How well do first-principles methods describe C19H16N2OS (P1)?

Volume. In the lab it is 9.97 Å³/atom (100 K, diffraction). Calculations give 9.58 Å³/atom with r²SCAN+rVV10.